Calculations on TiPtCuAl in F-43m with PBEsol yield an average volume per atom of 14 Å³/atom.
With r²SCAN, we obtain for Sn2GeSe3 in Cm an average volume per atom of 27 Å³/atom.
Calculations on Sr2ZnO3 in Immm with r²SCAN+rVV10 yield a ΔE_f of -2.5 eV per atom.
With HSE06, we obtain for Ba3S2Se in P-3m1 a computed band gap of 2.9 eV.
With HSE12s, we obtain for Y2GeSi2 in Immm a computed band gap of 0.0 eV.
With SevenNet-l3i5 (machine-learned potential), we obtain for Sr2SiS4 in P21/m a ΔE_f of -1.6 eV per atom.
With rigid-ion Morse (force field), we obtain for CaZrTi2O7 in C2 (remark: doubtful: it relaxed to a cell whose proportions differ from the given one's by over 8%) an average volume per atom of 14 Å³/atom.
Calculations on ordered Mg0.2Cd0.8S in R3m with PET-MAD-S 1.6 (machine-learned potential) yield an average volume per atom of 25 Å³/atom.
With BLYP, we obtain for ordered Sn0.5Ge0.5C in Cmmm a Γ-point frequency of the computational cell's topmost phonon branch of 708.0 cm⁻¹.
Calculations on YIrH6 in R-3m with LDA yield a hole effective mass (harmonic mean over directions) of 0.247 mₑ, a Voigt–Reuss–Hill shear modulus of 56.27 GPa, a VRH-averaged elastic modulus E of 140.9 GPa, an elastic tensor component C11 of 190.6 GPa and an elastic tensor component C12 of 51.11 GPa.
Experiment gives MgSO4 (Pnma) a volume of 11.39 Å³/atom (300 K, diffraction). With PET-OMat-S (machine-learned potential), we obtain for MgSO4 in I41/amd an average volume per atom of 11 Å³/atom.
Calculations on CaRhSiN in P4/nmm with MS-PBEl yield an average volume per atom of 16 Å³/atom.
With PET-OMat-S (machine-learned potential), we obtain for YScAg4 in C2/m a ΔE_f of -0.3 eV per atom.
Calculations on tetragonal YC2 in I4/mmm (-1% uniaxial strain parallel to [110]) with HSE06 yield a min. optical phonon freq. at Γ (imag. as negative) of 326.4 cm⁻¹.
Calculations on Sr2CN2F2 in P-3m1 (-0.5% uniaxial strain parallel to [1-100]) with SevenNet-l3i5 (machine-learned potential) yield an E_strain of 0.089 meV/atom and a uniaxial tensile stress (negative in compression) of -0.323 GPa.
With PBEsol, we obtain for SrCa3Rh in Pm-3m (remark: without LO-TO splitting) a highest Γ-point phonon frequency of 193 cm⁻¹.
Calculations on Pt2Pd3 in I4/mmm (+1.5% biaxial strain in the (110) plane) with r²SCAN yield a strain perpendicular to the (110) plane of -2.259 %.
Calculations on Cu2ZnCl4 in I-42m with r²SCAN yield a m_e* of 0.35 mₑ.
In the lab, unstrained LiInSe2 (Pna21) shows a band gap of 2.86 eV. With CAM-B3LYP+SOC, we obtain for LiInSe2 in I-42d (constrained to the LiGaSe2 lattice) a computed band gap of 5.2 eV.
With r²SCAN, we obtain for SbScO3 in R3m a m_e* of 0.61 mₑ.
Calculations on TiNbCN in P4/mmm with LDA yield a ΔE_f of -1.3 eV per atom.
With HSE06, we obtain for La3AlO in Pm-3m a ΔE_f of -1.4 eV per atom.
Calculations on ZnSc4P4S in R3m with vdW-DF2 yield a hole effective mass (harmonic mean over directions) of 2.640 mₑ.
As measured, unstrained AgCl (Fm-3m) has a static permittivity of 11.2 (298 K). With r²SCAN, we obtain for B1 AgCl (+0.8% uniaxial strain parallel to [111]) a total (electronic + ionic) dielectric constant of 11.